DFT results

ordered Sr0.5Ba0.5HfO3 (space group P4/mmm) by GGA-PBEsol (remark: doubtful: it includes the strain energy of another functional's geometry) => E$_f$ -3.39 eV per atom
R8 Si by SCC-DFTB (tight binding) (remark: without LO-TO splitting) => highest-frequency Γ mode without LO–TO splitting 484 cm⁻¹ [experimental value: Si (Fd-3m): highest zone-centre phonon = 520 cm⁻¹ (Raman scattering)]
In$_2$Ga$_2$N$_3$As (space group R3m) by GGA-PBEsol => E$_f$ -0.09 eV per atom
MgSeO (space group R3) by MACE-MPA-0 (machine-learned potential) (remark: without LO-TO splitting) => highest-frequency Γ mode without LO–TO splitting 486 cm⁻¹
Cd$_2$SSe (space group R3m) by r²SCAN (remark: doubtful: two programs disagree under PBEsol) => ⟨ε$_∞$⟩ 5.957, static refractive index n(0) averaged over directions 2.441 [experimental value: Cd2SSe (alloy, P63mc): refractive index = 2.35 (film, transmission)]
In$_2$Ga$_2$PAs$_2$Sb (space group Pmm2), +1.6% [001] uniaxial strain by revPBE+D3(BJ) => E(ε) − E(0) 1.188 meV per atom, stress along the uniaxial loading direction (positive for tension) 0.925 GPa
tantalum molybdenum nitride TaMoN$_2$ (space group P6$_3$/mmc) by MACE-MPA-0 (machine-learned potential) => isotropic shear modulus μ (Hill approximation) 169.3 GPa, VRH Young's modulus 448.1 GPa, elastic stiffness constant C$_{11}$ 662.1 GPa, elastic stiffness constant C$_{12}$ 319.0 GPa, elastic stiffness constant C$_{13}$ 271.5 GPa, elastic stiffness constant C$_{33}$ 761.9 GPa
MgLa4Mn (space group F-43m) by GGA-PBE => E$_f$ 0.05 eV per atom
gold gallium selenide AuGaSe$_2$ (space group P3m1), at p = 1 GPa by GGA-PBE => a-axis length 4.237 Å, crystal density 6.739 g cm⁻³, nearest-neighbor distance averaged over all atoms 2.500 Å, distance from gold to the closest atom in its first coordination shell 2.503 Å, distance from Au to its farthest first-shell neighbor 2.503 Å, volume change -2.478 %
lithium niobium bismuth oxide Li$_2$NbBiO$_6$ (space group R3) by GGA-PBE => Debye temperature from elastic wave velocities 274.2 K
Ge2SiN4 (space group P21/m), +2.4% biaxial strain in the (001) plane by PET-OMAD-S+D3(BJ) (machine-learned potential) => E(ε) − E(0) 14.87 meV per atom, average in-plane stress (tensile positive) 8.410 GPa
strontium aluminum tin oxide SrAl$_2$SnO$_6$ (space group P4/mmm) by r²SCAN => crystal density 5.791 g cm⁻³, nearest-neighbor distance averaged over all atoms 1.987 Å, a-axis length 3.736 Å, c lattice constant 7.320 Å, avg. NN distance at the Sn site (12 neighbors) 2.532 Å